cubic Mn3MoS4 (No. 215) by MACE-MPA-0 (machine-learned potential) -> Hill shear modulus 4.60 GPa, modulus of elasticity (Hill average) 12.93 GPa, elastic stiffness constant C11 47.81 GPa, elastic stiffness constant C12 10.70 GPa, elastic stiffness constant C44 0.80 GPa, Poisson's ratio (Hill) 0.407
CdHfO3 (R32), R3 order with 12% unlike pairs by DFT-LDA (remark: doubtful: it includes the strain energy of another functional's geometry) -> formation energy from the elements -2.7 eV per atom
C15 Cr2Nb (No. 227), at p = 4.5 GPa by PET-OMAD-S (machine-learned potential) -> average volume per atom 13 Å³ per atom; vs experiment: Cr2Nb (Fd-3m) at ambient pressure: volume = 14.13 Å³/atom (diffraction)
orthorhombic NbTi2VO8 (No. 35) by SCAN -> calculated VBM–CBM gap 0.0 eV
YCuS2 (R-3m) by B1WC -> calculated VBM–CBM gap 3.0 eV
hexagonal Mo2WTaSe8 (No. 187), (0001) in-plane biaxial strain of +3%, no out-of-plane cell relaxation by GFN1-xTB (tight binding) (remark: doubtful: it relaxed to a cell whose proportions differ from the given one's by over 8%) -> D(E) averaged from about 0.4 eV below to about 0.4 eV above E_F 0.354 states/eV per atom, strain-induced change in total energy 17.96 meV per atom, average in-plane stress (tensile positive) 4.654 GPa
orthorhombic CrZrSi4C6 (No. 25), -3% axial strain in the [001] direction by GGA-PBEsol -> average volume per atom 11 Å³ per atom
trigonal Al2Cr3MoC2 (No. 156) by PET-OMat-S (machine-learned potential) (remark: without LO-TO splitting) -> ω_max(Γ) 650 cm^-1
cubic Rh7Ir (No. 225) by SCAN -> D(E) averaged from about 0.2 eV below to about 0.2 eV above E_F 1.210 states/eV per atom
rhombohedral TbNaSe2 (No. 166), -1.5% biaxial strain parallel to (11-20) by HSE -> max. atomic spin moment m_s 5.908 Bohr magnetons
ScAlTa2O8 (P2), on the lattice of LuAlTa2O8 by GGA-PBEsol -> median photon energy hν for optical transitions 7.615 eV
tetragonal AgInS2 (silver indium sulfide) (No. 115) by PET-OMAD-S (machine-learned potential) -> average volume per atom 24 Å³ per atom; vs experiment: AgInS2 (R-3m): volume = 19.76 Å³/atom (diffraction)
orthorhombic FeY2C (No. 71), alternating spin-up and spin-down (001) planes by AM05 -> magnetization M 0.0 μB per atom
orthorhombic CaMgO2 (calcium magnesium oxide) (No. 59) by HSEsol -> electron effective mass m* 0.37 m₀
CClN (P4/nmm) by HSE06+D3 -> calculated VBM–CBM gap 7.6 eV
Ta2Ru4CoNi (P4/mmm) by vdW-DF2 -> D(E) averaged from about 0.2 eV below to about 0.2 eV above E_F 0.999 states/eV per atom
ZnCl2, sheet, +0.75% biaxial strain in its plane by GGA-PBEsol -> electron affinity χ 3.2 eV
rhombohedral PbInTlCaI6 (No. 146) by r²SCAN -> average volume per atom 45 Å³ per atom
C4H4N2O3 (P-1), at 3 GPa by DD-r2SCANH -> calculated VBM–CBM gap 4.9 eV
wurtzite indium nitride (No. 186), sheared by +1.5% between the [11-20] and [1-100] axes by HSE -> calculated VBM–CBM gap 0.7 eV; vs experiment: unstrained InN (P63mc): band gap = 0.67 eV
CuAgNiSn2 (P3m1) by RPA@r2SCAN -> formation energy from the elements -0.1 eV per atom
VHg2 (I4/mmm) by GGA-PBEsol -> crystal density 13.89 g/cm³, mean distance to the closest neighbouring atom 2.847 Å, a 2.925 Å, lattice parameter c 12.64 Å, average Hg-site bond length (10 nearest neighbors) 2.943 Å
SrSiOSe2 (P212121) by MACE-MPA-0 (machine-learned potential) -> formation energy from the elements -1.8 eV per atom
rhombohedral AlIn4P4Sb (No. 160), -0.5% axial strain in the [0001] direction by r²SCAN -> strain-induced change in total energy 0.240 meV per atom, uniaxial stress σ (positive in tension) -0.564 GPa